crystal	space group	case	expt.	method	remark	result
monoclinic Hf₂O₈SnTi	P2	substitutional H on the O site (H_O) (site 4 of 4), 1-in-32 replacement	-	SevenNet-0 (machine-learned potential)	-	ΔE_sub 3.89 eV
hexagonal gallium telluride	P6₃/mmc	two-dimensional structure, thickness 1 layer	-	PBE+D3(BJ)	-	E_f -0.24 eV/atom
MgHf2O5	Cmcm	-	-	MACE-MPA-0+D3(BJ) (machine-learned potential)	-	E_f -3.52 eV/atom
triclinic scandium tantalate(010) surface	P1̄	10.2 Å thick film	-	revTPSS	-	ionization energy 3.51 eV
CuNi₃Sn₂	-	slab model of the (001) surface, film thickness ca. 13 Å, Miller indices {001} in the underlying tetragonal lattice, In substitution at the outermost Sn positions	-	PBEsol+SOC	-	calculated electronic band gap 0.00 eV
CdNi₃O₄	-	two-dimensional structure	-	PBE	-	DOS near EF (about ±0.4 eV) 0.701 states/eV per atom; spin polarisation in the vicinity of the Fermi level -55.89 %; largest local spin magnetic moment μ_spin 0.998 μB
tetragonal C₂TaTi(110) surface	P4/mmm	4.4 Å thick film	-	PBEsol	-	average nearest-neighbour interatomic distance 2.134 angstrom; film thickness t from the outermost nuclear positions 2.260 angstrom; closest atom–atom distance 2.124 angstrom
tetragonal silver perrhenate(001) surface	I4₁/a	8.7 Å thick film	-	PBE0@PBE	-	calculated electronic band gap 4.50 eV
Hg2ZnSTe2	Imm2	(010) surface, 4.4 Å film	-	PBEsol	-	E_vac − E_CBM 3.75 eV
orthorhombic AgAu₂CuSn₂	Immm	-	-	PET-OMat-S (machine-learned potential)	-	bulk modulus B 83 GPa
BiS₃Sb₃Te₃	-	two-dimensional structure	-	HSE06@PBE	doubtful	ionization energy 5.15 eV
Co3NiGeSi3	Pm	-	-	PET-OMat-S (machine-learned potential)	doubtful: the cell and its end members may not have kept one structure	mixing energy relative to Ni₄GeSi₃ and Co₄GeSi₃ in the Pm structure -7.523 meV atom⁻¹
hexagonal ordered Pd₃Zn₀.₅Hg₀.₅	P6̄m2	neutral Zn on the Pd site (Zn_Pd) (site 2 of 2), 24-atom host supercell, chemical potentials taken from the elemental phases	-	LDA	-	defect formation energy -0.92 eV
tetragonal HfO₄V(100) surface	P4̄2₁m	9.3 Å thick film	-	PBEsol	-	surface energy per unit area 0.93 J m-2
tetragonal ordered Sr₀.₅Ca₀.₅WO₄	I4̄	substitutional Ta on the W site (Ta_W) (site 1 of 2), 1-in-4 replacement	-	PBEsol	-	net spin magnetisation per cell 1 μB; largest local spin magnetic moment μ_spin 0.153 μB
BiSb3Te6	Pm	sheet, 2 layers	-	PET-MAD-S 1.6+D3(BJ) (machine-learned potential)	-	energy of cleavage 0.36 J m-2
Sb₂SnTe₄	-	neutral vacancy on the Te sublattice (V_Te) (6-fold site) in a sheet, 28 atoms per supercell	-	HSE06	doubtful	E_vac − E_CBM 4.31 eV
rhombohedral ClLiNY	R3m	neutral vacancy on the N sublattice (V_N), 28 atoms per supercell	-	PBE	-	average outward breathing displacement of the defect's nearest neighbours 0.162 angstrom; maximum host-atom displacement 0.293 angstrom
orthorhombic ordered Sn₀.₅Ge₀.₅Se	Pmc2₁	two-dimensional structure, 3L	-	r²SCAN+rVV10	doubtful	E_vac − E_CBM 4.34 eV
monoclinic ordered Sn₀.₂₅Si₀.₂₅Ge₀.₅O₂	C2	-	-	MACE-MPA-0 (machine-learned potential)	-	bulk modulus B 16 GPa
CoCu	C2/m	(100) surface, 4.0 Å film	-	PBEsol	-	average nearest-neighbour interatomic distance 2.374 angstrom; film thickness t from the outermost nuclear positions 2.119 angstrom; closest atom–atom distance 2.290 angstrom
Al2PAs	P-4m2	neutral Al vacancy, 32-atom cell, from the pure elements	-	PBE+D3(BJ)	doubtful: it includes the strain energy of another functional's geometry	defect formation energy 4.73 eV
VCoCu	Imm2	(010) surface, 10.5 Å film	-	r²SCAN+rVV10	-	E_vac − EF 4.60 eV
tetragonal HgPPt₅	P4/mmm	substitutional Au on the Pt site (Au_Pt) (12-fold site), 1-in-20 replacement	-	r²SCAN	-	DOS near EF (about ±0.4 eV) 0.373 states/eV per atom
WMoSe3Te	P3m1	As substituting for Te, 1 in 4	-	PBE	-	calculated largest Eg near the Fermi energy 0.708 eV; calculated energy gap between occupied and unoccupied states 0.000 eV
rhombohedral strontium subnitride(112̄0) surface	R3̄m	5.7 Å thick film	-	r²SCAN	-	DOS near EF (about ±0.2 eV) 0.588 states/eV per atom
NaPt3B	P6/mmm	neutral H interstitial, 30-atom cell	-	WC	-	DOS near EF (about ±0.4 eV) 0.276 states/eV per atom
trigonal ordered Mg₀.₁₂₅Zn₀.₈₇₅O	P3m1	-	-	PW91	-	calculated largest Eg near the Fermi energy 1.156 eV; calculated energy gap between occupied and unoccupied states 1.156 eV
rock-salt InN	Fm-3m	-	InN (P63mc): volume = 15.39 Å³/atom (diffraction)	LAK	-	atomic volume 13.0 Å³/atom
orthorhombic ordered NiGe₀.₅Si₀.₅(010) surface	Pmc2₁	5.7 Å thick film	-	PBE	-	DOS near EF (about ±0.2 eV) 0.660 states/eV per atom
trigonal S₃SeSnZr	P3m1	neutral vacancy on the S sublattice (V_S) (site 2 of 3), 24-atom host supercell, chemical potentials taken from the elemental phases	-	rev-vdW-DF2	-	defect formation energy 1.64 eV
orthorhombic C₂KLaO₆(100) surface	Pmn2₁	10.2 Å thick film	-	PBEsol	-	average nearest-neighbour interatomic distance 1.526 angstrom; film thickness t from the outermost nuclear positions 9.697 angstrom; closest atom–atom distance 1.235 angstrom